Computed values

[HISS] HfSnS2Se2 in C2: calculated min. direct gap = 1.738 eV
[PET-MAD-S 1.6 (machine-learned potential)] Ru2C in Pnnm: formation energy from the elements = 0.30 eV/atom
[PET-OMat-S (machine-learned potential)] CaMgAl in P4/nmm, at 2 GPa (remark: without LO-TO splitting): ω_max(Γ) = 274 1/cm
[HSE06] PtMnSe4 in P-1: magnetization M = 0.01 μ_B/atom
[r²SCAN] Li3H2F in P-3m1: εs = 11.0
[SevenNet-l3i5 (machine-learned potential)] Ga2Ti4VTa in I4/mmm, -2% biaxial strain parallel to (001) (remark: doubtful: it relaxed to a cell whose proportions differ from the given one's by over 8%): average volume per atom = 16.1 A^3/atom
[LDA] strontium peroxide in Cmcm, under uniaxial strain of +1.5% in the [001] direction: average ε∞ = 2.882, mean long-wavelength refractive index = 1.698
[WC] Co5As in Cmmm: calculated VBM–CBM gap = 0.00 eV
[r²SCAN+D3(BJ)] ordered Zr0.5Ti0.5S3 in Pm: average volume per atom = 19.7 A^3/atom
[SevenNet-l3i5 (machine-learned potential)] ordered AlGaS2.5Se0.5 in C2 (remark: without LO-TO splitting): ω_max(Γ) = 389 1/cm
[r²SCAN+D3(BJ)] Mg4Cu3In in P4/mmm: DOS near EF (about ±0.2 eV) = 0.256 states/eV per atom
[WC] NbScCaBaO6 in F-43m: calculated VBM–CBM gap = 2.74 eV
[EAM (force field)] AlCuNiTi in F-43m, at a pressure of 12 GPa: average volume per atom = 12.9 A^3/atom
[rVV10] LaFClI in R3m: lowest zone-center optical phonon frequency (negative if imaginary) = 76.79 1/cm
[r²SCAN+D3(BJ)] MAX-phase AlTi2N, -1% biaxial strain parallel to (0001): DOS near EF (about ±0.2 eV) = 0.441 states/eV per atom, E_strained − E_unstrained = 3.079 meV per atom, mean in-plane stress (negative in compression) = -3.869 GPa
[r²SCAN] ordered In0.5Ga0.5N in R-3m: cell parameter a = 3.143 Å, unit cell dimension c = 15.48 Å, calculated density = 7.997 g/cc, nearest-neighbor distance averaged over all atoms = 2.194 Å, shortest In nearest-neighbour distance = 2.298 Å, maximum first-shell In–neighbour separation r_max = 2.298 Å
[LDA] ordered In0.5Al0.25Ga0.25Se in I-42m, at the lattice parameters of In2AlGaTe4 (remark: without LO-TO splitting): ω_max(Γ) = 338 1/cm
[WC] Sr5N2S2 in C2/m: calculated VBM–CBM gap = 0.75 eV
[r²SCAN+D3(BJ)-ATM] InAgI4 in I-4, at a pressure of 3 GPa: calculated min. direct gap = 1.930 eV
[HSE06+D3] fluorine in Cmce, at a pressure of 2 GPa: average volume per atom = 13.1 A^3/atom
[HSE06] In2O3 in Pbcn, +1.5% biaxial strain in the (010) plane: average volume per atom = 12.5 A^3/atom; vs measured: unstrained In2O3 (R-3c): volume = 12.61 Å³/atom (diffraction)
[OFR2] AlRu3Nb2 in Cmmm: formation energy from the elements = -0.46 eV/atom
[MACE-MPA-0 (machine-learned potential)] AlInBeSe4 in I-4: Voigt–Reuss–Hill shear modulus = 22.82 GPa, Hill Young's modulus EH = 57.94 GPa, elastic constant C11 = 60.18 GPa, elastic constant C12 = 29.20 GPa, elastic constant C13 = 34.03 GPa, elastic constant C33 = 62.94 GPa
[r²SCAN] ordered Cd2SnSe0.5Te2.5 in P3m1: DOS near EF (about ±0.4 eV) = 0.156 states/eV per atom